Computed values

Task: estimate the r2SCAN result for cubic Au₂PdAg (space group F4̄3m) (remark: doubtful: the cell is unstable against strain in DFT).
Answer: elastic tensor component C11 130.5 GPa, elastic tensor component C12 150.9 GPa and elastic tensor component C44 77.33 GPa

Task: estimate the PET-OMat-S (machine-learned potential) result for tetragonal SrIn₂Si₂ (space group P4mm).
Answer: elastic tensor component C11 60.75 GPa, elastic tensor component C12 27.21 GPa, elastic tensor component C13 23.28 GPa, elastic tensor component C33 52.02 GPa and elastic tensor component C44 -10.36 GPa

Task: estimate the PET-OMat-S (machine-learned potential) result for trigonal Sn₂HgSeTe₂ (space group P3m1) (remark: doubtful: the cell is unstable against strain in DFT).
Answer: elastic tensor component C11 51.20 GPa, elastic tensor component C12 39.46 GPa, elastic tensor component C13 36.57 GPa, elastic tensor component C33 55.57 GPa and elastic tensor component C44 -5.64 GPa

Task: estimate the PBE result for Ni (remark: doubtful).
Answer: elastic tensor component C11 274.9 GPa
When it is measured, the C11 is 246.5 GPa (cubic, single crystal, 298 K).

Q: What does SevenNet-0 (machine-learned potential) give for trigonal Pt₂Cu₃ (space group P3̄m1)?
A: The elastic tensor component C11 is 152.0 GPa, the elastic tensor component C12 is 143.4 GPa, the elastic tensor component C13 is 82.92 GPa, the elastic tensor component C33 is 238.2 GPa and the elastic tensor component C44 is -8.72 GPa.

Task: estimate the PBE+D3(BJ) result for KBiO2 (space group P4mm) (remark: doubtful: the cell is unstable against strain in DFT).
Answer: elastic tensor component C11 51.42 GPa, elastic tensor component C12 103.1 GPa, elastic tensor component C13 24.76 GPa, elastic tensor component C33 33.75 GPa and elastic tensor component C44 24.15 GPa

Q: What does PET-OMat-S (machine-learned potential) give for hexagonal Cs₂Pt (space group P6₃/mmc)?
A: The elastic tensor component C11 is 20.03 GPa, the elastic tensor component C12 is 21.76 GPa, the elastic tensor component C13 is 9.86 GPa, the elastic tensor component C33 is 11.17 GPa and the elastic tensor component C44 is 6.49 GPa.

Q: What does SevenNet-0+D3(BJ) (machine-learned potential) give for tetragonal ZnSnO₂ (space group P4mm) (remark: doubtful: it relaxed to a cell whose proportions differ from the given one's by over 8%)?
A: The elastic tensor component C11 is 82.07 GPa, the elastic tensor component C12 is 61.15 GPa, the elastic tensor component C13 is 8.48 GPa, the elastic tensor component C33 is 34.24 GPa and the elastic tensor component C44 is -3.54 GPa.

Task: estimate the PET-OMat-S (machine-learned potential) result for omega-Nb (space group P6/mmm).
Answer: elastic tensor component C11 216.3 GPa, elastic tensor component C12 144.1 GPa, elastic tensor component C13 109.2 GPa, elastic tensor component C33 302.1 GPa and elastic tensor component C44 -16.58 GPa

Task: estimate the EAM (force field) result for tetragonal Au (space group I4/mmm).
Answer: elastic tensor component C11 151.8 GPa, elastic tensor component C12 167.5 GPa, elastic tensor component C13 151.0 GPa, elastic tensor component C33 167.7 GPa and elastic tensor component C44 43.05 GPa

Q: What does PET-MAD-S 1.6 (machine-learned potential) give for tetragonal PF₄Cl (space group P4/nmm)?
A: The elastic tensor component C11 is 26.25 GPa, the elastic tensor component C12 is 24.31 GPa, the elastic tensor component C13 is 6.82 GPa, the elastic tensor component C33 is 20.79 GPa and the elastic tensor component C44 is -1.22 GPa.

Q: What does SevenNet-l3i5 (machine-learned potential) give for PbSiCSn (space group P3m1)?
A: The elastic tensor component C11 is 66.07 GPa, the elastic tensor component C12 is 38.39 GPa, the elastic tensor component C13 is 25.60 GPa, the elastic tensor component C33 is 111.7 GPa and the elastic tensor component C44 is -11.76 GPa.

Q: What does LDA give for K5AgS3 (space group P-62m) (remark: doubtful: the cell is unstable against strain in DFT)?
A: The elastic tensor component C11 is 38.81 GPa, the elastic tensor component C12 is 38.00 GPa, the elastic tensor component C13 is 0.92 GPa, the elastic tensor component C33 is 29.52 GPa and the elastic tensor component C44 is -35.19 GPa.

Task: estimate the PBEsol result for hexagonal Hf₃P₂S₃ (space group P6̄2m) (remark: doubtful: the cell is unstable against strain in DFT).
Answer: elastic tensor component C11 255.7 GPa, elastic tensor component C12 112.9 GPa, elastic tensor component C13 41.65 GPa, elastic tensor component C33 158.5 GPa and elastic tensor component C44 -129.8 GPa

Q: What does PET-MAD-S 1.6 (machine-learned potential) give for TiGe (space group F-43m) (remark: doubtful: the cell is unstable against strain in DFT)?
A: The elastic tensor component C11 is 51.06 GPa, the elastic tensor component C12 is 69.34 GPa and the elastic tensor component C44 is -14.77 GPa.

Task: estimate the PET-OMat-S (machine-learned potential) result for PdNi6Cu2Sn3 (space group P-3m1).
Answer: elastic tensor component C11 239.0 GPa, elastic tensor component C12 125.7 GPa, elastic tensor component C13 91.28 GPa, elastic tensor component C33 265.5 GPa and elastic tensor component C44 24.53 GPa

Q: What does MACE-MPA-0 (machine-learned potential) give for tetragonal HfNbZr₂O₈ (space group I4̄2m)?
A: The elastic tensor component C11 is 385.1 GPa, the elastic tensor component C12 is 134.3 GPa, the elastic tensor component C13 is 104.0 GPa, the elastic tensor component C33 is 345.4 GPa and the elastic tensor component C44 is 22.00 GPa.

Task: estimate the SevenNet-l3i5 (machine-learned potential) result for hexagonal Pd₂RuIrGe₂ (space group P6̄m2).
Answer: elastic tensor component C11 245.2 GPa, elastic tensor component C12 247.5 GPa, elastic tensor component C13 173.2 GPa, elastic tensor component C33 316.0 GPa and elastic tensor component C44 4.50 GPa

Task: estimate the GFN1-xTB (tight binding) result for Pd.
Answer: elastic tensor component C11 148.5 GPa, elastic tensor component C12 150.0 GPa and elastic tensor component C44 17.39 GPa
As measured, it has a C11 of 222.13 GPa (single crystal, 293 K, ultrasonic), a C12 of 177.1 GPa (single crystal, 293 K, ultrasonic) and a C44 of 71.73 GPa (cubic, single crystal, 300 K).

Task: estimate the PET-OMAD-S (machine-learned potential) result for rhombohedral ZrTaW₂N₄ (space group R3̄m).
Answer: elastic tensor component C11 383.6 GPa, elastic tensor component C12 293.1 GPa, elastic tensor component C13 271.6 GPa, elastic tensor component C33 417.0 GPa and elastic tensor component C44 197.8 GPa

Task: estimate the PET-OMAD-S (machine-learned potential) result for rhombohedral InBN₂ (space group R3m).
Answer: elastic tensor component C11 83.36 GPa, elastic tensor component C12 268.1 GPa, elastic tensor component C13 110.5 GPa, elastic tensor component C33 529.8 GPa and elastic tensor component C44 68.74 GPa

Task: estimate the PBE result for cubic Hf₅SiN₈ (space group F4̄3m) (remark: doubtful).
Answer: elastic tensor component C11 362.3 GPa

Task: estimate the AM05 result for rock-salt VH (remark: doubtful: the cell is unstable against strain in DFT).
Answer: elastic tensor component C11 212.7 GPa, elastic tensor component C12 209.6 GPa and elastic tensor component C44 -15.37 GPa

Task: estimate the vdW-DF-C09 result for Ba2BiSbO6 (space group R-3) (remark: doubtful: the cell is unstable against strain in DFT).
Answer: elastic tensor component C11 137.7 GPa, elastic tensor component C12 174.9 GPa, elastic tensor component C13 89.43 GPa, elastic tensor component C33 188.2 GPa and elastic tensor component C44 -18.73 GPa

Task: estimate the MACE-MPA-0 (machine-learned potential) result for tetragonal ZrSnS₄ (space group P4̄m2).
Answer: elastic tensor component C11 59.02 GPa, elastic tensor component C12 111.9 GPa, elastic tensor component C13 33.96 GPa, elastic tensor component C33 52.59 GPa and elastic tensor component C44 -108.7 GPa

Q: What does MACE-MPA-0 (machine-learned potential) give for La2YScO6 (space group P3m1)?
A: The elastic tensor component C11 is 141.5 GPa, the elastic tensor component C12 is 167.2 GPa, the elastic tensor component C13 is 78.90 GPa, the elastic tensor component C33 is 136.3 GPa and the elastic tensor component C44 is 30.61 GPa.

Task: estimate the PBEsol result for cubic Co₂RuSi (space group Fm3̄m) (remark: doubtful: the cell is unstable against strain in DFT).
Answer: elastic tensor component C11 171.2 GPa, elastic tensor component C12 273.9 GPa and elastic tensor component C44 58.53 GPa

Q: What does PBE give for beta-Co?
A: The elastic tensor component C11 is 299.9 GPa, the elastic tensor component C12 is 185.8 GPa, the elastic tensor component C44 is 144.4 GPa, the polycrystalline Poisson's ratio ν (Hill average) is 0.306, the longitudinal sound velocity vl (polycrystalline) is 6.301 km s⁻¹ and the polycrystalline transverse sound velocity is 3.329 km s⁻¹.
In experiments on it, the C11 is 225 GPa (298 K), the C12 is 160 GPa (298 K), the C44 is 92 GPa (298 K) and the Poisson's ratio is 0.337 (β (fcc), 298 K). In experiments on Co (P63/mmc), the longitudinal speed of sound is 5.73 km/s (polycrystal). In experiments on Co (fcc + hcp), the transverse speed of sound is 2.98 km/s (polycrystal, cast, mixed 33% fcc and 67% hcp).

Q: What does CHGNet 0.3.0 (machine-learned potential) give for cubic LiAg (space group Pm3̄m) (using the ScAg cell parameters)?
A: The elastic tensor component C11 is 2.67 GPa, the elastic tensor component C12 is 10.15 GPa and the elastic tensor component C44 is 9.15 GPa.

Q: What does PET-OMAD-S (machine-learned potential) give for trigonal HgBiS₂ (space group P3m1)?
A: The elastic tensor component C11 is 35.74 GPa, the elastic tensor component C12 is 27.05 GPa, the elastic tensor component C13 is 49.43 GPa, the elastic tensor component C33 is 133.9 GPa and the elastic tensor component C44 is -5.05 GPa.

Task: estimate the PET-OMAD-S (machine-learned potential) result for PbZnTe2 (space group R3m) (remark: doubtful: the cell is unstable against strain in DFT).
Answer: elastic tensor component C11 46.45 GPa, elastic tensor component C12 21.12 GPa, elastic tensor component C13 15.97 GPa, elastic tensor component C33 43.52 GPa and elastic tensor component C44 -10.84 GPa

Q: What does PET-OMat-S+D3(BJ) (machine-learned potential) give for SnO2 (space group P42/nmc) (remark: doubtful: the cell is unstable against strain in DFT)?
A: The elastic tensor component C11 is 247.2 GPa, the elastic tensor component C12 is 238.0 GPa, the elastic tensor component C13 is 71.31 GPa, the elastic tensor component C33 is 182.7 GPa and the elastic tensor component C44 is -16.06 GPa.